Computed values

CsRbS (F-43m, no. 216) by G0W0@r2SCAN, before the exciton → calculated band gap by G0W0, before the exciton 3.62 eV
Mn4Si (I4/m, no. 87) by DFT (LDA) → magnetisation with spins free to turn 0.00 T, lead of the lowest order, collinear or not, over parallel spins 175 meV per magnetic atom
beta-RuP4 (P-1, no. 2) by DFT-PBE → formation energy -0.48 eV per atom
CsRbAl2Ti2O8 (P-4, no. 81), temperature: 1200 by PET-MAD, by heating in classical dynamics → temperature of its mean structure's first change of symmetry in dynamics under a universal potential 262 K
BaGdFe2O5 (Pmma, no. 51) by r2SCAN+U → largest atomic moment 6.89 μB, magnetisation 0.00 T, lead of parallel spins over the best other order -115 meV per magnetic atom
BaSrFeO4 (Aea2, no. 41) by r2SCAN+U → density 5.75 g/cm³, energy above competing phases 17 meV/atom
LaZn2 (Imma) by DFT-r2SCAN → volume 22.1 Å³ per atom; vs expt.: volume = 23.00 Å³/atom (diffraction)
Cs2CrSnCl6 (Fm-3m, no. 225) by DFT-PBE → formation energy -1.46 eV per atom